According to PBEsol, the Fe_Co defect in calcite-type cobalt(II) carbonate (1 out of 8) (remark: doubtful: the moment doesn't fit the electron count, so bands are partly filled on this k-mesh) has a computed largest gap near EF of 0.216 eV and a computed E_LUMO − E_HOMO of 0.000 eV.
At the LDA level, the H_i^0 defect in rutile titania (24-atom host supercell) shows a computed largest gap near EF of 2.154 eV and a computed E_LUMO − E_HOMO of 0.000 eV. In the lab, undoped TiO2 (rutile, P42/mnm) shows a band gap of 3.0 eV.
According to PBE, the V_O^0 defect (site 2 of 4) in Li2SrNb2O7 (Cmcm, #63) (24-atom host supercell) (remark: doubtful: the moment doesn't fit the electron count, so bands are partly filled on this k-mesh) has a computed largest gap near EF of 1.988 eV and a computed E_LUMO − E_HOMO of 0.000 eV.
According to PBE0@PBE, W2SSe3 (P-1) has a computed largest gap near EF of 2.083 eV and a computed E_LUMO − E_HOMO of 2.083 eV.
According to rev-vdW-DF2, the Cl_Se defect in ordered MoS1.5Se0.5 (P-6m2, #187) (1 out of 6) has a computed largest gap near EF of 0.505 eV and a computed E_LUMO − E_HOMO of 0.000 eV. In the lab, MoS1.5Se0.5 (alloy, P63/mmc) shows an optical gap of 1.79 eV (1 layer, photoluminescence).
According to PBE, the V_Ge^0 defect (site 1 of 2) in HfZrGe2O8 (I-4, #82) (24-atom host supercell) has a computed largest gap near EF of 3.171 eV and a computed E_LUMO − E_HOMO of 0.346 eV.
According to HSE06, Sb substituting for Se in beta-GaSe (P63/mmc) (1 in 16) has a computed largest gap near EF of 1.260 eV and a computed E_LUMO − E_HOMO of 0.000 eV. As measured, undoped GaSe (P63/mmc) has a band gap of 2.0 eV.
At the HSEsol level, the V_N^0 defect (site 2 of 2) in β-silicon nitride (P63/m, #176) (42-atom host supercell) shows a computed largest gap near EF of 3.205 eV, a computed E_LUMO − E_HOMO of 0.000 eV, a total magnetic moment per cell of 1 μB and a maximum spin magnetic moment on a single atom of 0.051 μB. When undoped Si3N4 (amorphous) is measured, the band gap is 5.0 eV (298 K).